Calculated properties

With r2SCAN, we obtain for chalcopyrite zinc silicon nitride ((001) in-plane biaxial strain of +0.5%) a theoretical E_g (direct) of 3.914 eV.
With GAM, we obtain for CsCdP [#194] a bulk modulus B_0 of 25 GPa.
Calculations on beta-niobium subcarbide [#162] with LDA yield an average volume per atom of 13 Å^3/atom.
With PBEsol, we obtain for SrMgAu2In2 [P-3m1] a lowest optical phonon frequency at Γ (imaginary shown as negative) of 44.79 cm⁻¹.
With r2SCAN, we obtain for Fe3Co4Ge [P4/mmm] (at 8 GPa) a density of states within about 0.2 eV of the Fermi energy of 0.303 states/eV per atom, a spin polarization near the Fermi level of -0.37 % and a max. atomic spin moment m_s of 3.126 μB.
Calculations on MgIn2HfO6 [#146] with LDA yield a mean electronic dielectric constant ε_∞ of 4.399, a directionally averaged long-wavelength refractive index of 2.097 and a birefringence n_∥ − n_⊥ relative to the optic axis of -0.064.
Calculations on aluminum orthovanadate [#216] ((001) in-plane biaxial strain of -1%) with HSE06+BSE yield a binding energy of the first direct exciton of 2.830 eV and a lowest optically allowed excitonic transition energy of 2.856 eV.
With HSE06, we obtain for Ba2AgSb [Fm-3m] a theoretical E_g (direct) of 0.936 eV.
With LAK, we obtain for Ru10SiGe [#12] a density of states within about 0.4 eV of the Fermi energy of 0.996 states/eV per atom.
With PBEsol, we obtain for lithium cadmium borate [#2] (remark: without LO-TO splitting) a highest Γ-point phonon frequency of 1249 cm⁻¹.
Calculations on InAl2P3 [#156] (under 2 GPa) with HSE03 yield a theoretical E_g (direct) of 2.701 eV.
With PBEsol, we obtain for CaGeF6 [#225] a bulk modulus B_0 of 63 GPa.
Calculations on PtPd2Au [#123] with r2SCAN-L yield a density of states within about 0.2 eV of the Fermi energy of 1.200 states/eV per atom and an average electron speed at the Fermi level of 3.228 10⁵ m/s.
With LDA, we obtain for NbCo2Cu [#225] ((001) in-plane biaxial strain of -1.5%) a density of states within about 0.2 eV of the Fermi energy of 0.353 states/eV per atom, an average electron speed at the Fermi level of 3.770 10⁵ m/s, an energy difference ΔE with respect to the unstrained lattice of 0.217 meV per atom and an average in-plane stress (tensile positive) of -0.041 GPa.
With SevenNet-l3i5 (machine-learned potential), we obtain for TiOsIn2 [F-43m] a lowest optical phonon frequency at Γ (imaginary shown as negative) of -46.37 cm⁻¹.
With HSE12s, we obtain for YNi2GeP [I4mm] a density of states within about 0.2 eV of the Fermi energy of 0.310 states/eV per atom.
With PBEsol, we obtain for AlB2-type ZrB2 [P6/mmm] (+4.5% shear strain between [11-20] and [1-100]) a lowest optical phonon frequency at Γ (imaginary shown as negative) of 444.0 cm⁻¹.
Calculations on Ba2MgIn3 [#8] (under 1 GPa) with r2SCAN yield a lattice constant a of 12.16 Å, a unit-cell parameter b of 5.193 Å, a unit cell dimension c of 8.563 Å, a density of 5.549 g/cm^3, an average nearest-neighbor distance of 3.182 Å and a min. Ba–1NN distance of 3.540 Å.
With MACE-MPA-0 (machine-learned potential), we obtain for bismuth oxytelluride [#139] (biaxially strained by +1.6% in the (001) plane, cell otherwise fixed) an energy difference ΔE with respect to the unstrained lattice of 6.929 meV per atom and an average in-plane stress (tensile positive) of 3.212 GPa.
Calculations on Ti2VMoN2 [#44] with optPBE-vdW yield a density of states within about 0.2 eV of the Fermi energy of 0.773 states/eV per atom.
With PBEsol, we obtain for ZrPtCoAl [#216] (remark: not the ground state) a density of states within about 0.2 eV of the Fermi energy of 0.800 states/eV per atom, an average electron speed at the Fermi level of 2.776 10⁵ m/s, a spin polarization near the Fermi level of -20.13 %, a C11 of 159.6 GPa, a C12 of 182.0 GPa and a C44 of 50.07 GPa.
With r2SCAN, we obtain for Pd2Ni3In3 [#189] (remark: without LO-TO splitting) a highest Γ-point phonon frequency of 242 cm⁻¹.
Calculations on tantalum trialuminide [#123] with PBEsol yield a bulk modulus B_0 of 114 GPa.
With SevenNet-l3i5 (machine-learned potential), we obtain for NbCoNiAl [F-43m] (at 3 GPa) a lowest optical phonon frequency at Γ (imaginary shown as negative) of -29.66 cm⁻¹.
With vdW-DF3-opt1, we obtain for HfZrN2 [P4/mmm] a density of states within about 0.2 eV of the Fermi energy of 0.311 states/eV per atom, an average electron speed at the Fermi level of 10.01 10⁵ m/s and a structural energy difference relative to the P63/mmc form of 43.46 meV per atom.
With HSE06, we obtain for Ru2O3 [R-3c] (remark: doubtful: it includes the strain energy of another functional's geometry) a formation enthalpy of -0.9 eV/atom.
Calculations on SnGe [#44] with LDA yield a lowest optical phonon frequency at Γ (imaginary shown as negative) of 37.81 cm⁻¹.
Calculations on ScGa3N3As [#156] with LDA yield a density of states within about 0.2 eV of the Fermi energy of 0.066 states/eV per atom.
With r2SCAN, we obtain for WPt4 [#87] an average volume per atom of 15 Å^3/atom.
With PET-OMat-S (machine-learned potential), we obtain for CaMgZn2Al [#119] ((001) in-plane biaxial strain of -0.75%) an average volume per atom of 21 Å^3/atom.
With r2SCAN, we obtain for Sn7C [#215] a density of states within about 0.4 eV of the Fermi energy of 0.322 states/eV per atom, a polycrystalline shear modulus in the Voigt-Reuss-Hill approximation of 23.09 GPa, a modulus of elasticity (Hill average) of 60.43 GPa, a max. Γ phonon freq. (computed cell) of 428.2 cm⁻¹, a mixing energy relative to C and Sn in the Fd-3m structure of 410.8 meV per atom and a polycrystalline Poisson's ratio ν (Hill average) of 0.308.
With HSE06, we obtain for BaIn2O4 [#227] a theoretical E_g (direct) of 3.237 eV. Experiment gives BaIn2O4 (monoclinic, P21/c) a band gap of 2.8 eV (powder, diffuse reflectance).